Simulation summary

compound, symmetry, system, method, remark, result, measured
pyrite-type manganese diselenide, -, -, r²SCAN, -, formation energy -0.63 eV per atom, "formation enthalpy -180.5 kJ/mol (single crystal, 298.15 K, recalculated from 630-760 K with estimated heat capacity, emf)"
elpasolite cesium sodium iron chloride, -, -, revPBE+D3, -, spin moment of Fe 3.88 μB, "ordered moment 3.4 μB (for Fe, 1.5 K, neutron powder diffraction)"
Rb2CO3, P21/c, -, PBE+D3, -, volume 18.2 Å³ per atom, volume 17.98 Å³/atom (diffraction)
bcc molybdenum, -, -, GGA-PBEsol, -, volume 15.3 Å³ per atom, volume 15.57 Å³/atom (diffraction)
LiI, Fm-3m, -, GGA-PBE, -, volume 27.3 Å³ per atom, volume 27.00 Å³/atom (diffraction)
NaInTe2O6, "Pbca, no. 61", -, B3LYP, -, lattice constant a 8.517 Å; lattice constant b 13.887 Å; lattice constant c 10.737 Å, "a = 8.265, b = 13.568, c = 10.673 Å (298 K, diffraction, on the paper's own axes)"
orthorhombic potassium cyanide, "Pmmn, no. 59", -, AM05, "in the model cell's axes, which needn't be the real crystal's", elastic constant C11 24.2 GPa; elastic constant C12 4.0 GPa; elastic constant C13 14.5 GPa; elastic constant C33 35.2 GPa; elastic constant C44 1.3 GPa; elastic constant C66 4.8 GPa, -
inverse spinel NFO, "Imma, no. 74", DFT+U geometry obtained with the r2SCAN functional, G0W0 from HSE06, -, calculated band gap 3.32 eV, -
full-Heusler FeCo2Si, -, -, r²SCAN, -, formation energy -0.42 eV per atom, "formation enthalpy -154 kJ/mol, or -0.398 eV/atom (powder, 298 K, high-temperature direct synthesis calorimetry)"
CsErZnTe3, Cmcm, -, revPBE+D3, -, formation energy -1.03 eV per atom, -
TlPbI3 (thallium lead iodide), "Cmcm, no. 63", -, r2SCANh, -, volume 42.3 Å³ per atom, volume 40.81 Å³/atom (diffraction)
tetragonal tungsten disilicide, "I4/mmm, no. 139", -, revPBE, -, elastic constant C33 522 GPa; elastic constant C44 196 GPa; elastic constant C66 196 GPa, "C33 552.3 GPa, C44 211.6 GPa, C66 217.5 GPa"